Computed values

crystal & symmetry & system & measured & functional & result \\
\hline
Ag$_{2}$MnOF$_{4}$ & Cmcm, No. 63 & - & - & PBE+U & lattice constant a 4.306 Å; lattice constant b 11.27 Å; lattice constant c 10.73 Å \\
Ba$_{2}$LaTaO$_{6}$ & R-3, No. 148 & - & - & DFT-PBE & lattice constant a 6.199 Å; lattice constant c 14.94 Å; density 6.917 g/cm³; mean distance to the nearest neighbour 2.205 Å \\
Pb3Ge5 & C222 & - & - & DFT-r2SCAN & lattice constant a 3.171 Å; lattice constant b 7.093 Å; lattice constant c 17.09 Å; density 8.510 g/cm³; mean distance to the nearest neighbour 2.750 Å \\
PdNi$_{3}$Ge$_{2}$Si$_{2}$ & Pm, No. 6 & +2.4% biaxial strain in the (100) plane & - & DFT-PBEsol & lattice constant a 5.217 Å; lattice constant b 3.491 Å; lattice constant c 5.953 Å; density 7.412 g/cm³; mean distance to the nearest neighbour 2.338 Å; shortest distance from Si to its first shell of neighbours 2.301 Å \\
Au$_{2}$HgSn & P-6m2, No. 187 & at 1 GPa & - & DFT (LDA) & lattice constant a 4.238 Å; lattice constant c 16.58 Å; density 13.78 g/cm³; mean distance to the nearest neighbour 2.778 Å; shortest distance from Hg to its first shell of neighbours 2.799 Å; longest distance from Hg to its first shell of neighbours 2.806 Å \\
CaMgZn$_{4}$As$_{4}$ & P2/m, No. 10 & - & - & DFT-PBEsol & lattice constant a 6.799 Å; lattice constant b 4.085 Å; lattice constant c 7.040 Å; density 5.313 g/cm³; mean distance to the nearest neighbour 2.564 Å; β of the conventional cell 90.38 ° \\
GeSiO$_{4}$ & Imm2, No. 44 & at 5 GPa & - & DFT-r2SCAN & lattice constant a 5.386 Å; lattice constant b 7.965 Å; lattice constant c 9.151 Å; density 2.787 g/cm³; mean distance to the nearest neighbour 1.624 Å; shortest distance from O to its first shell of neighbours 1.585 Å \\
corundum vanadium(III) oxide & R-3c, No. 167 & at 15 GPa & V2O3 (R-3c) at ambient pressure: a = 4.954, c = 13.989 Å (295 K, powder XRD); V2O3 (corundum, R-3c) at ambient pressure: density 4.87 g/cm³ (given as specific gravity) & DFT-PBEsol & lattice constant a 4.676 Å; lattice constant c 14.11 Å; density 5.590 g/cm³; mean distance to the nearest neighbour 1.912 Å \\